| Compound | Symmetry | Method | Result | observed |
|---|---|---|---|---|
| Sc2InAlN4 | C2/m | DFT-PBE | lowest optical phonon frequency at Γ (imaginary shown as negative) 143.2 cm⁻¹; average ε∞ 8.455; long-wavelength index of refraction (isotropic average) 2.908 | - |
| FeB | Pnma | DFT-PBEsol | unit-cell edge length a 5.319 Å; cell length b 2.938 Å; unit-cell parameter c 3.958 Å; volumetric mass density 7.156 g/cc; mean NN distance 1.955 Å; shortest interatomic distance 1.792 Å | a = 5.505 Å (powder XRD, on the paper's own axes), density = 6.75 g/cm³ |